With G0W0 from r2SCAN, plus r2SCAN's shift by spin-orbit coupling, we obtain for BaAl4Se7 in Pc (on the r2SCAN+rVV10 structure) a calculated VBM–CBM gap of 4.11 eV.
With hybrid DFT (HSE06), we obtain for FeB-type LaSi in Pnma an enthalpy of formation of -0.83 eV per atom. When it is measured, the formation enthalpy is -130 kJ/mol (298 K).
Calculations on ZnAs2 in P2_1/c (on the r2SCAN structure) with PBEsol-1/2 yield a calculated direct band gap of 0.52 eV. In the lab, ZnAs2 (P21/c) shows a band gap of 0.9 eV (298 K).
With B3LYP, we obtain for Ba4Cu3Ge20 in Pm-3n a volume per atom of 24.1 Å³/atom. Experimentally, Ba4Cu3Ge20 (Pm-3n) has a volume of 22.53 Å³/atom (diffraction).
Calculations on Na3VB6O13 in P2_12_12_1 with revPBE+D3 yield an enthalpy of formation of -2.30 eV per atom.
Calculations on HoCoO3 in Pnma with LAK yield a volume per atom of 10.5 Å³/atom. When it is measured, the volume is 10.27 Å³/atom (diffraction).
With RPBE, we obtain for monoclinic Bi3FeMo2O12 a low-frequency dielectric constant of 43.7.
Calculations on ScNi2 in Fd-3m with DFT (PBEsol) yield a volume per atom of 13.2 Å³/atom. In experiments on it, the volume is 13.72 Å³/atom (diffraction).
With DFT (PBEsol), we obtain for BaMn2Sb2 in I4/mmm a longitudinal elastic wave velocity of 3.39 km s⁻¹, a transverse sound velocity of 1.85 km s⁻¹ and a θD of 208 K. Measurements on BaMn2Sb2 (I4/mmm) find a Debye temperature of 207 K (tetragonal ThCr2Si2-type, calorimetric, PPMS calorimetry).
Calculations on gamma-Ge3N4 with r2SCAN, at 300 K with vibrations yield a volume per atom of 10.0 Å³/atom.
Calculations on RbAuCl4 in C2/c with vdW-DF3-opt2 yield an enthalpy of formation of -1.11 eV per atom. In the lab, it shows a formation enthalpy of -614 kJ/mol, or -1.06 eV/atom (isoperibol solution calorimetry).
Calculations on ZrIrSn in P-62c with PBE0 yield a unit cell dimension a of 7.328 angstrom and a c lattice constant of 7.344 angstrom. As measured, it has a = 7.321, c = 7.322 Å (single crystal, single-crystal X-ray diffraction).
With HSEsol, we obtain for natisite-type Li2TiGeO5 a calculated direct band gap of 5.95 eV.
Calculations on spinel ZnCr2Se4 with DFT (PBEsol) yield a unit cell dimension a of 10.396 angstrom. Experimentally, it has a = 10.51 Å (cubic spinel, single crystal, 300 K, single-crystal x-ray diffraction).
Calculations on kagome Fe3Sn2 in R-3m with r2SCAN0 yield an enthalpy of formation of 0.02 eV per atom.
With HSE06+D3, we obtain for YCo3B2 in P6/mmm a volume per atom of 10.5 Å³/atom. In the lab, YCo3B2 (P6/mmm) shows a volume of 11.01 Å³/atom (diffraction).